[r2SCAN+U+rVV10 fit to orders, Monte Carlo] Cs2CoCl5 (space group P4/mmm, No. 123): Néel temperature by the fit to orders = 56 K
[HSE06] ordered Mg0.5Zn0.5O (space group R-3m, No. 166): calculated band gap = 4.46 eV [lab value: Mg0.5Zn0.5O (alloy): band gap = 4.5 eV (film, metastable solid solution)]
[PBE] ScV2Si2 (space group I4/mmm): magnetic moment = 0.00 μB/atom
[r2SCAN+rVV10] AgAu2I3 (space group Cmc2_1, No. 36): density = 7.47 g/cm³, energy above competing phases = 58 meV/atom, cohesive energy = 2.59 eV/atom
[r2SCAN+U+rVV10] SmTbMn2O6 (space group Pmc21): volume = 11.5 Å³/atom
[PBE] La3Ir4Si3 (space group Cmcm, No. 63): calculated band gap = 0.00 eV
[r2SCAN+U] LaCrO3 (space group Pm-3m): density = 6.82 g/cm³, energy above competing phases = 40 meV/atom [lab value: LaCrO3 (Pnma): density = 6.65 g/cm³ (theoretical full density)]
[r2SCAN] NaHfI5 (space group C2/m, No. 12): volume = 40.5 Å³/atom
[r2SCAN] CdCr2SeS3 (space group Imm2, No. 44): volume = 20.2 Å³/atom
[r2SCAN+U] Ba12Cr10O25(BO3)2 (space group P-6): density = 5.56 g/cm³, energy above competing phases = 35 meV/atom
[r2SCAN] Li10Cr2N7 (space group R-3, No. 148): magnetic moment = 0.05 μB/atom
[r2SCAN] Y2Mo2Co15 (space group R-3m): largest atomic moment = 1.85 μB, magnetisation = 1.12 T, size of the spin polarisation at Fermi level = 35 %, lead of parallel spins over the best other order = 109 meV per magnetic atom
[r2SCAN+U] MnFeF6 (space group C2/c, No. 15): formation energy = -2.66 eV/atom
[PBE] La2Lu4O9 (space group C2/m, No. 12): magnetic moment = 0.00 μB/atom
[r2SCAN] Mn2FeCrO6 (space group R3, No. 146): magnetic moment = 0.60 μB/atom
[r2SCAN] KCrSnO4 (space group Pm, No. 6): density = 4.40 g/cm³, energy above competing phases = 11 meV/atom, cohesive energy = 4.76 eV/atom
[r2SCAN] Sr2MnZrO6 (space group Fm-3m, No. 225): magnetisation μ0M in r2SCAN = 0.00 T
[HSE06] PbAs2O6 (space group P-31m, No. 162): calculated band gap = 4.03 eV
[GW (G0W0 from r2SCAN)] zinc indium sulfide (space group R3m, No. 160), start: r²SCAN: calculated band gap = 1.35 eV [lab value: ZnIn2S4 (phase not stated): band gap = 2.96 eV (single crystal, 80 K, cathodoluminescence)]
[r2SCAN+rVV10] sulfur trioxide (space group P3_1, No. 144): volume = 12.9 Å³/atom [lab value: SO3 (Pna21): volume = 14.34 Å³/atom (diffraction)]
[r2SCAN+rVV10] ordered Ba0.5Ca0.5Cl2 (space group P2_12_12_1, No. 19): formation energy = -2.87 eV/atom
[r2SCAN+rVV10] AuICl (space group Ibam, No. 72): density = 6.63 g/cm³, cohesive energy = 2.42 eV/atom
[PBE] CaScSbTe (space group R3m, No. 160): density = 4.77 g/cm³, energy above competing phases = 93 meV/atom, cohesive energy = 3.99 eV/atom, states at Fermi level = 0.037 per eV per atom
[r2SCAN+D4] SiI2ClF5 (space group Cm, No. 8): volume = 24.3 Å³/atom
[r2SCAN] pentlandite-type Co8RuS8: calculated band gap = 0.00 eV
[r2SCAN+rVV10] metatelluric acid (space group P2_1/c, No. 14): density = 4.81 g/cm³, energy above competing phases = 14 meV/atom, cohesive energy = 3.69 eV/atom
[r2SCAN] ordered MnRh2Se1.5S2.5 (space group R3m, No. 160), element: Mn: field gradient Vzz at Mn = -3.03 10²¹ V/m², asymmetry η of the gradient at Mn = 0.00, quadrupole coupling of ⁵⁵Mn = 24.20 MHz, frequency of ⁵⁵Mn's highest NQR line = 7.26 MHz
[r2SCAN] NiTi2N3 (space group C2/m, No. 12): formation energy = -1.22 eV/atom
[r2SCAN+rVV10] BGGSe (space group P1, No. 1), nonmagnetic calculation: volume = 26.6 Å³/atom
[r2SCAN+U] CoU2O6 (space group P321, No. 150): largest atomic moment = 2.61 μB, magnetisation = 0.10 T, lead of parallel spins over the best other order = -5 meV per magnetic atom
[r2SCAN] α-quartz silica: shear modulus = 44 GPa, Young's modulus = 96 GPa [lab value: shear modulus = 45 GPa (quartz), Young's modulus = 76 GPa (quartz, single crystal, whisker, tensile along whisker axis)]
[PBE] Ta2PdH2 (space group I4/mmm, No. 139): calculated band gap = 0.00 eV